Computed values

According to r2SCAN+U, SnUCl6 (P-31c, No. 163) has a hole mass (in the ab plane) of 1.0 m_e and a hole mass (along c) of 3.9 m_e. At the r2SCAN+U level, WRb2F7 (C2/c, No. 15) shows a mean Bader charge (Rb) of 0.93 e, a mean Bader charge (W) of 3.17 e and a mean Bader charge (F) of -0.72 e. At the r2SCAN level, Pu4Sb2AsN2 (C2/m, No. 12) shows a field gradient Vzz (Sb) of -7.21 ×10²¹ V/m², a field gradient's asymmetry (Sb) of 0.37, a quadrupole coupling size (Sb) of 94.6 MHz, a highest NQR line (Sb) of 27.7 MHz, a field gradient Vzz (As) of 15.2 ×10²¹ V/m² and a field gradient's asymmetry (As) of 0.03. According to r2SCAN, B20 FeGe (P213, No. 198) has an energy of formation of 0.1 eV per atom. According to r2SCAN+U, NpK2RbBr6 (P21/c, No. 14) has a band centre from the valence band top (filled shells, Np 5f) of -0.31 eV, an electrons per atom (filled shells, Br 4p) of 5.6 and a band centre from the valence band top (filled shells, Br 4p) of -2.34 eV. At the r2SCAN+rVV10 level, N2H8SO4 (Pna21, No. 33) shows a nearest neighbours (N–H) of 1.02 Å and a nearest neighbours (S–O) of 1.47 Å. In the lab, RhNiAs (P4/nmm) shows a volume of 13.05 Å³/atom (diffraction). According to r2SCAN, RhNiAs (Pnma, No. 62) has a volume of 13 Å³ per atom. At the r2SCAN level, La2Mg3Ag2 (C2/m) shows a states at the Fermi level of 0.74 per eV per atom. At the r2SCAN+rVV10 level, EuBaI2Br2 (P2/c, No. 13) shows an other spins edge below the valence band top of 2.17 eV and an other spins edge above the conduction band bottom of 0.10 eV. According to r2SCAN, ScBa2O3F (P4/nmm, No. 129) has an energy of formation of -3.5 eV per atom. At the r2SCAN+rVV10 shifted to the HSE06 gap level, C3H4F3NO (P21/c, No. 14) shows a refractive index at long wavelengths of 1.49, an electronic permittivity of 2.22, a refractive index at 589 nm of 1.50, a birefringence at long wavelengths of 0.174, a birefringence at 589 nm of 0.185 and a Abbe number of 63. At the r2SCAN level, SnV2C (R-3m, No. 166) shows a largest spin moment within a sphere of 0.79 μB. According to r2SCAN, Au3Ag2Ca2 (C2/m, No. 12) has a states at Fermi level with spin-orbit coupling of 0.30 per eV per atom. At the r2SCAN level, PtAu2Sn2Sb2 (C2/m) shows a permittivity at 633 nm (ε1) of -11 and a permittivity at 633 nm (ε2) of 25. At the r2SCAN level, Ir3Rh3V2 (Pmmm, No. 47) shows a reflectance (450 nm) of 76 %, a reflectance (550 nm) of 73 %, a reflectance (633 nm) of 70 % and a reflectance (650 nm) of 69 %. According to r2SCAN, PtRu2V (P4/mmm, No. 123) has a colour CIELAB (L*) of 87, a colour CIELAB (a*) of -1, a colour CIELAB (b*) of 0.00 and a colour CIELAB (C*) of 2. According to HSE06, V3MnO9 (C2/c, No. 15) has a calculated band gap of 2.7 eV. At the r2SCAN level, Y4PtS2 (Cmcm) (remark: metallic, and in good metals electrons carry most of the heat) shows a bulk over shear modulus of 1.85, a longitudinal sound speed of 4.81 km/s, a transverse sound speed of 2.70 km/s, a mean sound speed of 3.00 km/s, a Debye temperature of 311 K and a minimum lattice thermal conductivity of 0.69 W/(m K). According to r2SCAN, CsRb2KTe2O6 (P321, No. 150) has a gap slope with pressure of -20.8 meV/GPa, a calculated gap slope with log volume of 0.47 eV, a calculated least direct gap slope with log volume of 0.41 eV and a hydrostatic bulk modulus of 22.7 GPa. At the r2SCAN level, Fe2ScC2 (Fddd, No. 70) shows a states at the Fermi level of 0.62 per eV per atom. According to r2SCAN+rVV10, Sb2Te3 (C2/m, No. 12) has a distance to the next valence band of 0.41 eV. At the r2SCAN+rVV10 level, SnAc3N (Pm-3m, No. 221) shows an absorption of a small sphere in water (400 to 700 nm) of 19 μm²/μm³ and an absorption of a small sphere in water (700 to 1350 nm) of 8.3 μm²/μm³. At the r2SCAN level, BaIr2P2 (P3221) shows a calculated least direct gap of 0.26 eV and a calculated band gap with spin-orbit coupling of 0.13 eV. According to r2SCAN, Ni2SrGe2 (P4/nmm, No. 129) has a reflectance (450 nm) of 37 %, a reflectance (550 nm) of 54 %, a reflectance (633 nm) of 61 % and a reflectance (650 nm) of 62 %. According to r2SCAN+rVV10, Rb2SiCl6 (Fm-3m, No. 225) has an electron density of states mass of 0.55 m_e, an effective density of conduction states at 300 K of 1e+19 per cm³, a distance to the next conduction band of 3.14 eV, a hole mass of 2.1 m_e, a hole density of states mass of 7.6 m_e and an effective density of valence states at 300 K of 5.3e+20 per cm³. According to r2SCAN, Cu2ZnGeTe2S2 (C2) has a hole mass (at 25° from the normal to the ab plane) of 0.70 m_e, a hole mass (along b) of 0.82 m_e and a hole mass (at 25° from a) of 0.95 m_e. At the r2SCAN level, Zn3Au2 (P-3m1, No. 164) shows a width of hyperbolic range of 0.00 eV and a mean interband ε2 from 800 to 2500 nm of 20. At the r2SCAN level, NbHfGe2Sb2 (P4mm, No. 99) shows a states at the Fermi level of 0.27 per eV per atom. At the r2SCAN+rVV10 level, GaLa4Se2S (P2/m, No. 10) shows a mean Bader basin volume (La) of 23.9 Å³, a mean Bader basin volume (Ga) of 34.7 Å³, a mean Bader basin volume (Se) of 33.3 Å³ and a mean Bader basin volume (S) of 29.7 Å³. According to r2SCAN+rVV10 shifted to the HSE06 gap, BaYAgTeSe2 (Cmcm) has a calculated onset above band gap of 0.75 eV, an onset of direct absorption at 10 per μm of 3.34 eV, a direct absorption at 589 nm of 0.69 per μm and an efficiency of an ideal solar cell 0.5 μm thick by direct absorption of 13.4 %. At the r2SCAN level, Ga2SnF8 (P-3m1) shows a calculated band gap of 3.1 eV. According to r2SCAN, NiCoY2Si4 (Amm2, No. 38) has an interband ε2 (0.5 eV) of 43, an interband ε2 (0.75 eV) of 31, an interband ε2 (1 eV) of 20, an interband ε2 (1.25 eV) of 15, an interband ε2 (1.5 eV) of 13 and an interband ε2 (2 eV) of 15.